Crystal, Space group, Case, Theory, Remark, ω_max(Γ) [cm⁻¹], lab value
rutile SnO2, P42/mnm, +1.5% biaxial strain in the (110) plane, DFT (LDA), without LO-TO splitting, 723, "unstrained SnO2 (rutile (cassiterite), P42/mnm): highest zone-centre phonon 773 cm⁻¹ (Raman)"